{"compound": "cubic C1 Pb1 Tm3", "space_group": "Pm-3m", "method": "DFT-PBEsol", "volume [Å³/atom]": 22}
{"compound": "rhombohedral Al1 Hf1 In1 Mg1 O6", "space_group": "R3", "method": "r2SCAN+rVV10", "volume [Å³/atom]": 11}
{"compound": "orthorhombic Ag1 Ga1 Ni4", "space_group": "Cmmm", "method": "DFT-r2SCAN", "volume [Å³/atom]": 12}
{"compound": "Sr2IrPt3In4", "space_group": "P-4m2", "system": "at 1.5 GPa", "method": "DFT-r2SCAN", "volume [Å³/atom]": 23}
{"compound": "orthorhombic Co3 O4 Sr1", "space_group": "Cmmm", "method": "r2SCAN+rVV10", "remark": "doubtful", "volume [Å³/atom]": 13}
{"compound": "tetragonal Au4 Ba1 Sn4 Sr1", "space_group": "P4mm", "method": "DFT-r2SCAN", "volume [Å³/atom]": 26}
{"compound": "monoclinic Nb16 Ti1 V1", "space_group": "C2/m", "method": "DFT-PBEsol", "volume [Å³/atom]": 17}
{"compound": "C22H19NOSe", "space_group": "P1", "method": "rVV10", "volume [Å³/atom]": 10, "observed": "volume = 10.32 Å³/atom (100 K, diffraction)"}
{"compound": "M-type lutetium tantalate", "method": "DFT-PBEsol", "volume [Å³/atom]": 12, "observed": "LuTaO4 (P2/c): volume = 11.92 Å³/atom (diffraction)"}
{"compound": "tetragonal C2 Si2 U3", "space_group": "I4/mmm", "method": "SevenNet-l3i5 (machine-learned potential)", "volume [Å³/atom]": 16}
{"compound": "CH3Cl3Sn", "space_group": "Pnma", "method": "MACE-MPA-0+D3(BJ) (machine-learned potential)", "volume [Å³/atom]": 21, "observed": "volume = 20.38 Å³/atom (293 K, diffraction)"}
{"compound": "tetragonal Ag5 O4 Sb1 Te1", "space_group": "P4/nmm", "method": "DFT-r2SCAN", "volume [Å³/atom]": 18}